First-principles data

According to SOGGA11, CaRuZn2 [P4/mmm] has a mean atomic volume of 18.7 Å^3/atom.

According to HSE, Pb₂Zn₂S₃Se [R3m] has an E_form of -0.60 eV per atom.

According to PET-OMat-S (machine-learned potential), BaSrAu₂P₂ [Imm2] has a G_VRH of 30.75 GPa, a Young's modulus (Voigt–Reuss–Hill average) of 78.38 GPa, a Voigt-Reuss-Hill Poisson ratio ν_VRH of 0.275, a longitudinal sound speed in the polycrystalline material of 3.631 km/s, a vt (polycrystal) of 2.024 km/s and a Debye temperature from elastic constants of 229.1 K.

According to HSE, Mg3MoP4 [Pmn21] (-0.5% uniaxial strain along [100]) (remark: without LO-TO splitting) has a highest phonon wavenumber at q = 0 (without LO–TO splitting) of 437 cm⁻¹.

According to N12, RbCaH₂F [P4/mmm] (uniaxial [100] strain of +1.6%) has a strain energy per atom of 0.449 meV per atom and a uniaxial stress (tension positive) of 0.773 GPa.

According to PBEsol+D3(BJ), CuCl₃ [C2/m] has a magnetization M of 0.00 μB per atom.

According to PBEsol+D3(BJ), Ba₂Ga₄Se₃STe₄ [Pm] (remark: doubtful: it includes the strain energy of another functional's geometry) has an E_form of -0.87 eV per atom.

At the GGA-PBEsol level, Hf₄AsGeN₂ [P6̄m2] (same cell size and shape as Hf₄AuGeN₂) shows an average DOS within approximately ±0.2 eV of the Fermi level of 0.366 states/eV per atom.

At the HSE level, La₃LuS₄TeSe [P1] shows a mass density of 4.698 g/cm3, an average nearest-neighbor distance ⟨dNN⟩ of 2.802 Å, an a-axis length of 6.967 Å, a b-axis length of 6.978 Å, a lattice parameter c of 7.753 Å and a Lu–neighbour distance averaged over the 6 closest atoms of 2.813 Å.

According to HSE06+D3, ZrTeS4 [P2/m] (+1.8% shear strain between [100] and [010]) has a lowest zone-center optical phonon frequency (negative if imaginary) of -60.17 cm⁻¹.

According to SevenNet-0 (machine-learned potential), NiCuIn [Imma] has a G_VRH of 37.99 GPa, a Young's modulus (Voigt–Reuss–Hill average) of 102.0 GPa, a Voigt-Reuss-Hill Poisson ratio ν_VRH of 0.342, a longitudinal sound speed in the polycrystalline material of 4.484 km/s, a vt (polycrystal) of 2.198 km/s and a Debye temperature from elastic constants of 287.6 K.

According to r²SCAN, LiO₈ [F222] has an average DOS within approximately ±0.2 eV of the Fermi level of 0.286 states/eV per atom.

At the HSE level, RuP4 [C2221] shows a lowest zone-center optical phonon frequency (negative if imaginary) of 152.2 cm⁻¹.

According to DFT-LDA, Ge₄PbC₃ [P3m1] has a mean atomic volume of 15.4 Å^3/atom.

According to HSE, Ag2AcLaSe4 [P2/m] has a bulk modulus B0 of 49 GPa.

At the GGA-PBEsol level, rutile tin dioxide [P4₂/mnm] (+1.2% biaxial strain parallel to (110)) shows a mean atomic volume of 12.4 Å^3/atom. In experiments on unstrained SnO2 (P42/mnm), the volume is 11.91 Å³/atom (diffraction).